{"compound": "AuAg", "space_group": "R-3m", "method": "PET-OMAD-S (machine-learned potential)", "average volume per atom [Å³ per atom]": 16.7}
{"compound": "L12 Ni3Mn (111) surface", "system": "4.0 Å film", "method": "PBE", "net magnetization [μ_B/atom]": 1.39}
{"compound": "SrCaGe", "space_group": "Pnma", "system": "neutral vacant Ge site, 24-atom cell, from the pure elements", "method": "PET-OMat-S (machine-learned potential)", "defect formation enthalpy ΔHf [eV]": 2.64}
{"compound": "YPtSb", "space_group": "F-43m", "method": "r2SCAN", "cell length a [Å]": 6.585, "ρ_calc [g/cc]": 9.438, "nearest-neighbor distance averaged over all atoms [Å]": 2.851, "smallest interatomic separation [Å]": 2.851, "lab value": "a = 6.532 Å (powder)"}
{"compound": "BiInAsSb (11-20) surface", "space_group": "R3m", "system": "4.1 Å film", "method": "r2SCAN", "VBM depth below vacuum [eV]": 4.39}
{"compound": "1T-platinum diselenide", "space_group": "P-3m1", "system": "neutral Se on the Pt site, under +1.5% of biaxial strain in the (0001) plane, 27-atom cell, Pt-rich", "method": "PET-OMAD-S (machine-learned potential)", "remark": "doubtful: it includes the strain energy of another functional's geometry", "defect formation enthalpy ΔHf [eV]": 2.06}
{"compound": "MgLa6Al", "space_group": "P4/mmm", "method": "r2SCAN", "average DOS within approximately ±0.4 eV of the Fermi level [states/eV per atom]": 1.251}
{"compound": "LaIrSi3", "space_group": "I4mm", "method": "PBE", "ΔEf [eV atom⁻¹]": -0.85}
{"compound": "diamond cubic silicon (001) surface", "system": "9.6 Å film, hydrogen-capped", "method": "PBE", "E_vac − E_CBM [eV]": 3.79}
{"compound": "Ag2CuSn (100) surface", "space_group": "Pmn2_1", "system": "9.2 Å film", "method": "PBEsol", "average DOS within approximately ±0.2 eV of the Fermi level [states/eV per atom]": 0.268}
{"compound": "Ge3Sn2SiN8", "space_group": "Pm", "method": "PBEsol", "ρ_calc [g/cc]": 5.296, "nearest-neighbor distance averaged over all atoms [Å]": 1.835, "cell length a [Å]": 8.171, "cell length b [Å]": 3.154, "c [Å]": 8.252, "angle between the a and c axes of the conventional cell [°]": 118.6}
{"compound": "magnesium germanium arsenide (MgGeAs2)", "space_group": "I-42d", "system": "(110) face, 4.2 Å film", "method": "HSE06", "computed energy gap [eV]": 1.71}
{"compound": "HfZrTiN3 (010) surface", "space_group": "Imm2", "system": "6.7 Å film", "method": "SevenNet-l3i5 (machine-learned potential)", "E_surf [J m⁻²]": 1.45}
{"compound": "YFeNi4", "space_group": "P-6m2", "method": "r2SCAN", "computed energy gap [eV]": 0.00}
{"compound": "GeSiO4", "space_group": "P21", "system": "(001) surface, 21.4 Å film", "method": "PBE0@PBE", "computed direct gap Eg,dir [eV]": 5.257}
{"compound": "rutile VO2", "space_group": "P42/mnm", "method": "LDA", "average DOS within approximately ±0.4 eV of the Fermi level [states/eV per atom]": 0.567, "degree of spin polarisation around EF [%]": 74.69, "largest single-site spin moment (m_max) [Bohr magnetons]": 1.129}
{"compound": "Cu6GaSn", "space_group": "P-6m2", "system": "neutral Ga on the Cu site (site 1 of 2), 24-atom cell", "method": "r2SCAN", "average outward movement of the atoms coordinating the defect site [Å]": 0.036, "largest displacement of a host atom [Å]": 0.095}
{"compound": "IrCo6", "space_group": "C2/m", "system": "(100) surface, 4.1 Å film", "method": "PBE", "remark": "doubtful: it includes the strain energy of another functional's geometry", "E_surf [J m⁻²]": 2.62}
{"compound": "SrTa3C6", "space_group": "R3m", "method": "PET-MAD-S 1.6 (machine-learned potential)", "second-order elastic constant C44 [GPa]": 15.81, "ω_max(Γ) of the simulation cell [cm^-1]": 1384}
{"compound": "Fe5PtNi4", "space_group": "Pmmm", "method": "EAM (force field)", "G_VRH [GPa]": 48.94, "E_VRH [GPa]": 132.3, "VRH Poisson's ratio": 0.352, "longitudinal sound speed in the polycrystalline material [km s⁻¹]": 4.579, "aggregate shear-wave velocity VS [km s⁻¹]": 2.190, "Debye temperature from elastic wave velocities [K]": 324.5}
{"compound": "In2GaSb3 (010) surface", "space_group": "Imm2", "system": "6.9 Å film", "method": "PW91", "E_vac − E_CBM [eV]": 4.27}
{"compound": "platinum silicide (PtSi)", "system": "film with its surfaces parallel to the (100) planes, about 11 Å thick, with Al for the outermost Si", "method": "PBE", "computed energy gap [eV]": 0.00}
{"compound": "double perovskite strontium magnesium tungstate (100) surface", "space_group": "I4/m", "system": "8.4 Å film", "method": "r2SCAN", "remark": "doubtful: it includes the strain energy of another functional's geometry", "E_surf [J m⁻²]": 1.49}
{"compound": "BeSiP2", "space_group": "R3m", "method": "PET-OMat-S (machine-learned potential)", "average volume per atom [Å³ per atom]": 16.8}